{"formula": "monoclinic NbVF6", "sg": "P2/c, #13", "xc": "r2SCAN+U", "average volume per atom [A^3/atom]": 14.6}
{"formula": "Cu5SeS4", "sg": "C2/m", "xc": "r2SCAN+rVV10", "average volume per atom [A^3/atom]": 17.1}
{"formula": "monoclinic Ni7IrTa4Te8", "sg": "Cm, #8", "xc": "r2SCAN+rVV10", "average volume per atom [A^3/atom]": 20.0}
{"formula": "Ba5Ti2Tc2O13", "sg": "Cmcm", "xc": "r²SCAN", "average volume per atom [A^3/atom]": 13.8}
{"formula": "tetragonal Zr3Si", "sg": "I-4, #82", "xc": "revTPSS", "average volume per atom [A^3/atom]": 20.2}
{"formula": "monoclinic Ti2SnO6", "sg": "P2_1/c, #14", "xc": "r2SCAN+rVV10", "average volume per atom [A^3/atom]": 10.8}
{"formula": "hexagonal bismuth", "sg": "P6_3mc, #186", "xc": "r2SCAN+rVV10", "average volume per atom [A^3/atom]": 37.1, "experiment": "Bi (R-3m): volume 34.99 Å³/atom (4 K, diffraction)"}
{"formula": "rhombohedral MgAl2RuO6", "sg": "R-3, #148", "xc": "r²SCAN", "average volume per atom [A^3/atom]": 9.4}
{"formula": "cubic Cs2AuI", "sg": "Fm-3m, #225", "xc": "r2SCANh", "average volume per atom [A^3/atom]": 44.7}
{"formula": "orthorhombic ZrPt3Si", "sg": "Cmcm, #63", "xc": "r²SCAN", "average volume per atom [A^3/atom]": 15.9}
{"formula": "Cu5FeO4", "sg": "I-4m2", "xc": "HSE06", "average volume per atom [A^3/atom]": 17.9}
{"formula": "orthorhombic MgAl2Se4", "sg": "Pnma, #62", "xc": "r2SCAN+rVV10", "average volume per atom [A^3/atom]": 22.3}